Task: estimate the PBEsol result for GeC5 in P3m1.
Answer: volume per atom 8 Å3/atom

Task: estimate the LDA result for a (0001)-oriented beta-Si$_{3}$N$_{4}$ surface in P6$_{3}$/m, #176 (4.4-Å-thick slab).
Answer: calculated minimum vertical band gap 1.373 eV
Experiment gives bulk Si3N4 (Fd-3m) a band gap of 4.85 eV (powder, soft X-ray emission and absorption).

Q: What does PBEsol give for a (010)-oriented CoAuSi$_{2}$ surface in Pmn2$_{1}$, #31 (16.4-Å-thick slab)?
A: The density of states within about 0.2 eV of the Fermi energy is 0.376 states/eV per atom.

Task: estimate the LDA result for a neutral S vacancy (V$_{\mathrm{S}}$) (next to 3 Nb) in NbWS$_{4}$ in P$\bar{6}$m2, #187 (supercell size: 24 atoms).
Answer: density of states within about 0.4 eV of the Fermi energy 0.284 states/eV per atom

Task: estimate the PBEsol result for a (11$\bar{2}$0)-oriented YAlO$_{3}$ surface in R$\bar{3}$c, #167 (5.3-Å-thick slab) (remark: doubtful: it includes the strain energy of another functional's geometry).
Answer: surface energy σ 1.5 J m-2

Q: What does r2SCAN give for a (010)-oriented CoNiB$_{2}$ surface in Amm2, #38 (5.7-Å-thick slab) (remark: doubtful: it includes the strain energy of another functional's geometry)?
A: The surface energy σ is 3.0 J m-2.

Task: estimate the RPBE result for Nb6HgSn in Pm-3.
Answer: calculated band gap 0.0 eV

Task: estimate the HSE06+D3(BJ) result for a (11$\bar{2}$0)-oriented wurtzite InN surface (7.1-Å-thick slab).
Answer: VBM depth below vacuum 6.0 eV